First-principles data

Ni9Al2Si (P4/mmm), at 6 GPa; DFT (r2SCAN); density of states within about 0.4 eV of the Fermi level: 0.866 states/eV per atom
tetragonal CsPbBr3, -3% [001] uniaxial strain, lateral dimensions fixed; DFT-PBEsol; electron effective mass: 0.19 electron masses
NiAs-type MgTe, uniaxially strained by +2% along [11-20]; hybrid DFT (HSE06); volume: 26.3 Å³ per atom; vs measured: unstrained MgTe (P63mc): volume 33.00 Å³/atom (diffraction)
Ca2PdAu3Al2 (P3m1); DFT (r2SCAN); formation energy: -0.73 eV per atom
TiV2W (Immm); hybrid DFT (HSE06); volume: 14.7 Å³ per atom
Fe6Ga2N (P4/mmm), under biaxial strain of +1.6% in the (001) plane; DFT-PBEsol; density of states within about 0.2 eV of the Fermi level: 0.804 states/eV per atom; spin polarisation near the Fermi level: -38.46 %; largest spin moment on one atom: 2.202 μB; energy relative to the unstrained cell: 3.987 meV/atom; mean in-plane stress, positive in tension: 3.220 GPa
tetragonal TiIr, uniaxially strained by -1.6% along [001]; DFT-PBEsol; density of states within about 0.2 eV of the Fermi level: 0.974 states/eV per atom; mean Fermi velocity: 4.251 10⁵ m/s; uniaxial stress, positive in tension: -3.500 GPa
RuP4 (C2221); WC; hole mass (harmonic mean over directions): 0.355 m_e